DFT results

PBEsol run on MgZr2O5 (Cmcm), under biaxial strain of -1.5% in the (001) plane finished: mean atomic volume = 13 Å³ per atom
PET-OMat-S (machine-learned potential) run on Ge2BiSbTe5 (P1), ordering with P1 symmetry, 56% of pairs unlike finished: E_form = -0.1 eV per atom
HSE06@PBE run on akimotoite (MgSiO3) (R-3), -3% biaxial strain in the (0001) plane finished: calculated minimum direct band gap = 8.761 eV; vs experimental value: unstrained MgSiO3 (enstatite, Pbca): band gap = 8.8 eV (300 K, normal-incidence specular reflectance)
SevenNet-l3i5 (machine-learned potential) run on ScInO3 (R3c) finished: single-crystal elastic constant C44 = 66.21 GPa, Poisson's ratio (Hill) = 0.322, polycrystalline longitudinal sound velocity = 6.706 km/s, aggregate shear-wave velocity VS = 3.433 km/s, Debye temperature (elastic) = 492.0 K
PBEsol run on RuCo2Cu (C2/m), +1.2% uniaxial strain along [010] (remark: not the ground state) finished: calculated band gap = 0.0 eV
r2SCAN run on Ga2ScAlO6 (P1) finished: electron effective mass m* = 0.37 m0
RPBE run on B2NP (P3m1) finished: electron effective mass m* = 0.42 m0
r2SCAN+D3(BJ) run on ordered Sn0.5Si0.5O2 (Cmmm) finished: mean atomic volume = 10 Å³ per atom
PBE run on R8 elemental silicon (R-3), uniaxially strained by -1% along [0001] finished: E(ε) − E(0) = 0.719 meV atom⁻¹, uniaxial stress (tension positive) = -1.253 GPa
mBJ run on Y3Si6N11 (P4bm), uniaxially strained by +1% along [001] finished: calculated minimum direct band gap = 4.125 eV
vdW-DF2 run on CuAu-type copper indium selenide, external pressure of 0.5 GPa (remark: without LO-TO splitting) finished: highest Γ-point phonon frequency = 182 cm⁻¹; vs experimental value: CuInSe2 (I-42d) at ambient pressure: highest zone-centre phonon = 212 cm⁻¹ (unpolarised far-infrared reflectivity)
PET-OMAD-S (machine-learned potential) run on Ba2Ti2Se3Te3 (P-6m2), external pressure of 2 GPa finished: mean atomic volume = 26 Å³ per atom
MACE-MPA-0 (machine-learned potential) run on CuGaCr2Se6 (R3), uniaxially strained by -0.5% along [0001] finished: E(ε) − E(0) = -4.917 meV atom⁻¹, uniaxial stress (tension positive) = -0.196 GPa
PBE run on B3Al2Sb5 (I-4m2) finished: mean atomic volume = 23 Å³ per atom
r2SCAN run on LiMg6FeO8 (P4/mmm) finished: largest local magnetic moment (spin contribution) = 4.150 μB
PBEsol run on strontium zinc tungstate (Fm-3m), external pressure of 2 GPa finished: mean atomic volume = 12 Å³ per atom; vs experimental value: Sr2ZnWO6 (Fm-3m) at ambient pressure: volume = 12.59 Å³/atom (diffraction)
PBE run on Ir2WTiO8 (Pm) finished: mean Ir-site bond distance (CN = 6) = 2.017 angstrom
CHGNet 0.3.0 (machine-learned potential) run on Ba2TiSnO6 (P4/mmm), under biaxial strain of -1.5% in the (001) plane finished: E(ε) − E(0) = 5.440 meV atom⁻¹, ⟨σ∥⟩ (tension positive) = -4.250 GPa
PBEsol run on Hf3NbO8 (P-4m2) finished: density = 9.813 g/cm³, average nearest-neighbor distance ⟨dNN⟩ = 2.052 angstrom, unit-cell edge length a = 3.548 angstrom, cell parameter along the c axis = 10.17 angstrom, mean Nb-site bond distance (CN = 4) = 2.038 angstrom
PBEsol run on Ag2TaNbO6 (R3), -2% biaxial strain in the (0001) plane finished: mean atomic volume = 12 Å³ per atom
PET-OMat-S (machine-learned potential) run on InGa3Al2P6 (P-4m2) finished: lowest optical phonon frequency at Γ (imaginary shown as negative) = 60.01 cm⁻¹
PBEsol run on Ga2CS (P3m1), under biaxial strain of +2.4% in the (10-10) plane finished: E(ε) − E(0) = 10.05 meV atom⁻¹, ⟨σ∥⟩ (tension positive) = 4.112 GPa
r2SCAN+SOC run on tin ditelluride, isolated sheet finished: lowest optical phonon frequency at Γ (imaginary shown as negative) = 71.17 cm⁻¹
PBEsol run on Er2CH2 (I-4m2) finished: total magnetic moment per atom = 1.2 Bohr magnetons per atom
WC run on In2GaAlN4 (Cm), under biaxial strain of +2% in the (001) plane finished: calculated band gap = 0.7 eV
PBE run on In4GaP4As (Imm2) finished: E_form = -0.2 eV per atom
PBEsol run on ordered Ta0.5Nb0.5P (P-3m1) finished: D(E) averaged from about 0.2 eV below to about 0.2 eV above EF = 0.500 states/eV per atom
PBE run on CdMnSeTe (I-4m2), on the lattice of CdZnSeTe finished: total magnetic moment per atom = 1.2 Bohr magnetons per atom
PBEsol run on AgCuSn2 (Pmma) finished: mean atomic volume = 20 Å³ per atom
PBEsol run on Cd2SSe (P4/mmm), +2% biaxial strain in the (001) plane finished: calculated band gap = 0.0 eV
SevenNet-0 (machine-learned potential) run on L12 NiPt3 (remark: without LO-TO splitting) finished: highest Γ-point phonon frequency = 182 cm⁻¹
PBEsol run on ordered Ge0.375Si0.625 (Amm2) (remark: without LO-TO splitting) finished: highest Γ-point phonon frequency = 483 cm⁻¹